Computed values

According to PBE+U, Cs₄Ni₃ZnF₁₂ in R-3m has a lattice constant a of 6.188 Å and a lattice constant c of 29.90 Å. According to GFN1-xTB (tight binding), ordered Sn₀.₅Ge₀.₅C₇ in P-4m2 (pressurized to 4 GPa) has a volume of 7.2 Å³/atom. According to HSE06@PBE, KLiNb₂O₆ in R32 (pressurized to 8 GPa) has a calculated smallest direct gap of 3.997 eV. According to PET-OMat-S (machine-learned potential), WAl in P-6m2 has a formation energy of 0.00 eV/atom. At the DFT-PBEsol level, W₂MoCrN₄ in P-3m1 (remark: doubtful) shows a lowest optical phonon at the zone centre (negative if imaginary) of 101.9 cm⁻¹. According to DFT (r2SCAN), Hf₂ZrCN₂ in P-3m1 has a volume of 12.0 Å³/atom. According to DFT-PBEsol, FePO₄ in Cmcm (spin-unpolarized) has a density of states within about 0.4 eV of the Fermi level of 0.883 states/eV per atom and an energy relative to the ferromagnetic start of 824.0 meV per Fe atom. According to DFT-PBE, Ag₅CuSn₂ in Pmm2 (-3% biaxial strain parallel to (100), zero out-of-plane strain) has a density of states within about 0.2 eV of the Fermi level of 0.232 states/eV per atom, an energy relative to the unstrained cell of 19.76 meV/atom and a mean in-plane stress, positive in tension of -6.327 GPa. At the DFT-PBE level, InGaAsP in P3m1 shows a density of 4.804 g/cm³, a mean distance to the nearest neighbour of 2.465 Å, a lattice constant a of 4.129 Å, a lattice constant c of 6.799 Å and a mean distance from the P site to its 4 nearest neighbours of 2.513 Å. According to DFT-PBE, ordered Ge₁.₅Si₁.₅N₄ in C2 (uniaxial strain ε = +2.4% along [100]) has a uniaxial stress, positive in tension of 7.970 GPa. According to rigid-ion Morse (force field), ordered Mg₀.₅Zn₀.₅O in Pm has a volume of 9.3 Å³/atom. At the DFT-PBEsol level, Cu6FeGeS8 in F-43m (at 10 GPa) (remark: doubtful) shows a largest spin moment on one atom of 1.290 μB. At the DFT-PBEsol level, BiNbSe₄ in Cmmm shows a lattice constant a of 9.288 Å, a lattice constant b of 9.352 Å, a lattice constant c of 3.793 Å, a density of 6.227 g/cm³ and a mean distance to the nearest neighbour of 2.601 Å. According to HSEsol, Ga₂AlAs₂Sb in Imm2 has a calculated band gap of 1.17 eV. At the hybrid DFT (HSE06) level, a 2D form of MoS₂ (+3% uniaxial strain along the shortest lattice vector, other dimensions fixed) (remark: doubtful: it includes the strain energy of another functional's geometry) shows an energy relative to the unstrained cell of 8.133 meV/atom. According to DFT-PBE, MgPbHfTiO₆ in F-43m (remark: doubtful) has a hole mass (harmonic mean over directions) of 1.236 m_e. At the MACE-MPA-0 (machine-learned potential) level, ordered Ge₀.₈₇₅Si₀.₁₂₅ in P3m1 ((0001) in-plane biaxial strain of +0.5%) shows a volume of 23.2 Å³/atom. At the PET-MAD-S 1.6 (machine-learned potential) level, Cd3SSe2 in Immm shows a shear modulus (Hill average) of 32.40 GPa, a Young's modulus (Hill average) of 84.11 GPa, a Poisson's ratio (Hill average) of 0.298, a longitudinal speed of sound in a polycrystal of 4.120 km/s, a transverse speed of sound in a polycrystal of 2.210 km/s and an elastic Debye temperature of 262.2 K. According to DFT-PBEsol, PbBi₂SnO₆ in R32 (pressurized to 2.5 GPa) has a calculated band gap of 0.72 eV. At the DFT-PBE level, Pb₂ScTaO₆ in Pmm2 shows a lattice constant a of 4.046 Å, a lattice constant b of 8.197 Å, a lattice constant c of 4.280 Å, a density of 8.613 g/cm³ and a mean distance to the nearest neighbour of 2.061 Å. According to DFT (r2SCAN), Sr₄Fe₄O₁₁ in Cmmm (uniaxial strain ε = -2% along [001]) has a lattice constant a of 7.713 Å, a lattice constant b of 11.02 Å, a lattice constant c of 5.358 Å, a density of 5.470 g/cm³, a mean distance to the nearest neighbour of 2.036 Å and a shortest distance from Sr to its first shell of neighbours of 2.530 Å. In experiments on Sr4Fe4O11 (Cmmm), a = 7.702, b = 10.974, c = 5.473 Å (diffraction, on the paper's own axes). At the DFT (r2SCAN) level, Ti2SiGe in Pmmm shows a volume of 15.3 Å³/atom. According to DFT-PBE, Na₂SeO in P31m has a volume of 20.2 Å³/atom. According to PET-OMAD-S (machine-learned potential), Cu₆InSn in P4/mmm ((001) in-plane biaxial strain of +0.5%) has an energy relative to the unstrained cell of 0.214 meV/atom and a mean in-plane stress, positive in tension of 0.490 GPa. At the optB88-vdW level, WMo3S8 in Pmm2 (remark: doubtful: it includes the strain energy of another functional's geometry) shows a formation energy of -1.04 eV/atom. At the DFT (r2SCAN) level, ordered Cd₀.₅Hg₀.₅S in P-4m2 ((001) in-plane biaxial strain of -2.25%) shows a lowest optical phonon at the zone centre (negative if imaginary) of 24.62 cm⁻¹. At the DFT-PBE level, PbSiC₂ in P3m1 ((10-10) in-plane biaxial strain of -1.5%) shows a calculated band gap of 0.72 eV. At the DFT (r2SCAN) level, SnSi₅ in P3m1 ((0001) in-plane biaxial strain of +1.2%) shows an energy relative to the unstrained cell of 3.724 meV/atom and a mean in-plane stress, positive in tension of 2.209 GPa. At the SevenNet-0 (machine-learned potential) level, ordered NiSi₀.₁₂₅Ge₀.₈₇₅ in Pm shows a bulk modulus of 136 GPa. According to DFT (r2SCAN), RbNaBeF₄ in P6₃ (using the KNaBeF₄ cell parameters) has a mean electron effective mass of 0.62 m_e. At the DFT (r2SCAN) level, Cs₄Au₆S₅ in P31m (uniaxial strain ε = +1% along [0001]) (remark: without LO-TO splitting) shows a highest zone-center phonon frequency of 350 cm-1. According to PBE+D3(BJ), NbW₂MoS₈ in Pmm2 (+2% biaxial strain parallel to (010), zero out-of-plane strain) has a density of states within about 0.4 eV of the Fermi level of 0.224 states/eV per atom, an energy relative to the unstrained cell of 11.54 meV/atom and a mean in-plane stress, positive in tension of 5.221 GPa.